Ti3GeC2 MAX phase by HSE06 -> formation energy -1.0 eV per atom
hexagonal CrH (P63/mmc) by AM05 -> formation energy -0.1 eV per atom; vs observed: formation enthalpy -6 kJ/mol (298 to 423 K)
C15 MgCu2 by optB88-vdW -> formation energy -0.2 eV per atom; vs observed: formation enthalpy -38.09 kJ/mol (calorimetry)
D022 TaPd3 by vdW-DF2 -> formation energy -0.4 eV per atom; vs observed: formation enthalpy -144.4 kJ/mol (direct synthesis calorimetry at 1473 K)
BGSe (Pc, No. 7) by BLYP -> formation energy -0.9 eV per atom
ZrSeS (P3m1, No. 156) by r2SCAN+rVV10 -> formation energy -1.7 eV per atom
KSi2P3 (C2/c) by HSE06 -> formation energy -0.4 eV per atom
zinc germanate (R-3, No. 148) by HSE06 -> formation energy -1.7 eV per atom
URu2Si2 (I4/mmm, No. 139) by LAK -> formation energy -0.9 eV per atom
Zn2In2S5 (R3m) by r2SCAN -> formation energy -0.8 eV per atom
corundum-type vanadium sesquioxide by optB88-vdW -> formation energy -2.6 eV per atom; vs observed: formation enthalpy -1218.8 kJ/mol (hexagonal, 298 K)
chalcopyrite silver aluminum selenide by optB88-vdW -> formation energy -0.7 eV per atom